Calculated properties

ScIn₂Al₃N₆ (#157) was studied in DFT-LDA (remark: doubtful: it includes the strain energy of another functional's geometry), where its E_form equals -1.2 eV atom⁻¹. Within DFT (PBEsol), BaSrTi₂O₆ (#225) (+1.5% biaxial strain in the (111) plane) is found to have a unit-cell edge length a of 7.941 Å, a D_calc of 5.528 g cm⁻³, a ⟨d_NN⟩ of 2.145 Å, a minimum distance from Sr to its nearest neighbors of 2.786 Å, a maximum first-shell bond length around strontium of 2.830 Å and a strain along the (111) plane normal of -0.863 %. Within DFT (PBEsol), WRuO₄ (#65) (-2% biaxial strain in the (010) plane) is found to have a V/N of 10 A^3/atom. Within DFT (PBEsol), Na3In2CoO6 (C2/m) is found to have a V/N of 11 A^3/atom. Within WC, NaAuTe (P63/mmc) is found to have a calculated electronic band gap of 0.0 eV. A sheet of PbO was studied in DFT (PBEsol), where its ionization potential (IP) equals 4.9 eV. AlBNP (#156) (-2% biaxial strain in the (0001) plane) was studied in DFT (PBE), where its ε_s equals 10. A sheet of LiGaTe2 (on the lattice of InGaTe2) was studied in PW91, where its average DOS within approximately ±0.2 eV of the Fermi level equals 0.807 states/eV per atom. PdCo (#166) was studied in DFT (PBEsol), where its total magnetic moment per atom equals 1.1 Bohr magnetons per atom. Experimentally, PdCo (Fm-3m) has a saturation moment per atom of 1.16 μB (extrapolated to 0 K and infinite field, magnetic induction). Within revPBE, HfZr₃S₈ (#121) is found to have a calculated electronic band gap of 0.9 eV. PdSb₂ (#15) (-2.4% biaxial strain in the (001) plane) was studied in DFT (PBEsol), where its V/N equals 24 A^3/atom. Experiment gives unstrained PdSb2 (Pa-3) a volume of 22.45 Å³/atom (diffraction). Within r2SCAN meta-GGA, NaZnF₃ (#62) (+1.5% biaxial strain in the (001) plane) is found to have a maximum first-shell bond length around sodium of 2.767 Å and a strain along the (001) plane normal of -1.398 %. Within r2SCAN meta-GGA, SMoO₆ (#90) is found to have a directionally averaged hole effective mass (harmonic mean) of 0.615 mₑ. InLiO (#123) (at 5 GPa) was studied in MS2, where its average DOS within approximately ±0.2 eV of the Fermi level equals 0.139 states/eV per atom. Within r2SCAN meta-GGA, Ta3VO10 (Pm) is found to have a V/N of 13 A^3/atom. ThAu₂ (#191) (at 1.5 GPa) was studied in r2SCAN meta-GGA, where its lowest optical-branch frequency at the BZ center (negative for an imaginary mode) equals 64.84 cm⁻¹. La₂Sb (#139) was studied in LDA (VWN), where its average DOS within approximately ±0.2 eV of the Fermi level equals 1.361 states/eV per atom. Within DFT (PBE), pyrite-type HAlO₂ is found to have a calculated electronic band gap of 5.5 eV. MnSe (#166) (on the lattice of MnS) was studied in DFT (PBEsol), where its total magnetic moment per atom equals 0.0 Bohr magnetons per atom. Within DFT (PBEsol), In3Sc2AlN6 (P31m) is found to have a calculated electronic band gap of 1.5 eV. Within PBE0@PBE, β-SnS (+1.6% uniaxial strain along [001]) (remark: doubtful) is found to have a calculated electronic band gap of 1.4 eV. When unstrained SnS (herzenbergite, Pnma) is measured, the band gap is 1.1 eV (indirect). Within DFT (PBEsol), GaAlB₂N₄ (#156) is found to have a calculated minimum direct band gap of 3.775 eV. Ti₂Sn₃O₁₀ (#35) was studied in r2SCAN meta-GGA, where its E_form equals -2.4 eV atom⁻¹. Cd₈SSeTe₆ (#25) (-1% biaxial strain in the (100) plane) was studied in DFT (PBE), where its V/N equals 33 A^3/atom.